We ran GGA-PBEsol on hexagonal MoP (remark: without LO-TO splitting) and found that its top zone-centre optical mode is 412 cm^-1. As measured, it has a highest zone-centre phonon of 409 cm⁻¹ (single crystal, Raman at room temperature).